formula; symmetry; case; theory; remark; result; measured
Co3Ag; Pmmn; (100) surface, 8.2 Å thick film; DFT-PBE; doubtful: it includes the strain energy of another functional's geometry; surface energy γ 1.50 J m-2; -
GeSi15; Amm2; P substituting for Si (site 4 of 8), 1 in 30; DFT-PBE; -; "calculated largest energy gap near the Fermi level 0.384 eV; calculated E_gap (HOMO-LUMO) 0.000 eV"; -
lanthanum yttrium oxide; R32; neutral missing oxygen atom (site 1 of 2), 40-atom supercell, elemental reference states; DFT-PBEsol; -; formation energy E_f 6.65 eV; -
hexagonal Sc3In; -; -; DFT-PBE; -; "a-axis lattice constant 6.436 Å; c-axis lattice parameter 5.195 Å"; a = 6.42, c = 5.18 Å (X-ray diffraction)
Cd2SeS; P-4m2; neutral sulfur-on-selenium antisite defect (site 1 of 2), 24-atom supercell, elemental reference states; DFT (LDA); doubtful: it includes the strain energy of another functional's geometry; formation energy E_f -0.22 eV; -
GeSiO4; P2_1/c; (001) surface, 7.1 Å thick film; RPBE; -; ionisation energy 7.03 eV; -
InGa2Te3; -; 2D slab; DFT-PBEsol; -; conduction band minimum below the vacuum level 3.83 eV; -
Pt3Zn3Al2; Pm; neutral Pt vacancy (site 2 of 3), 32-atom cell; DFT-r2SCAN; -; density of states within about 0.4 eV of the Fermi energy 0.268 states/eV per atom; -
Na2PdC2; P-3m1; (11-20) surface, 6.7 Å thick film; DFT (LDA); -; conduction band minimum below the vacuum level 3.69 eV; -
CuAl7; Cmmm; (010) surface, 11.5 Å film; DFT-PBE; -; workfunction 4.13 eV; -
GaAlP2; R3m; neutral aluminum-on-phosphorus antisite defect (next to 1 Al and 3 Ga), 28-atom supercell; DFT (LDA); doubtful: the moment doesn't fit the electron count, so bands are partly filled on this k-mesh; "total spin moment m_s of the cell 1.058 μB; largest local spin magnetic moment μ_spin 0.255 μB"; -
Hf2Zr3S10; C2/m; sheet, 2 layers; DFT-r2SCAN; -; ionisation energy 6.74 eV; -
Sc6B2TlSn; Fm-3m; -; PET-OMat-S (machine-learned potential); -; E_f -0.49 eV/atom; -
MgZnO2; P3m1; (11-20) surface, 8.2 Å thick film; DFT-PBE; -; ionisation energy 5.49 eV; -
Pt6GeGa2; P-6; -; DFT-r2SCAN; -; E_f -0.45 eV/atom; -
MgSiO3; C2/m; (100) surface, 15.5 Å film; DFT-PBEsol; -; surface energy γ 1.13 J m-2; -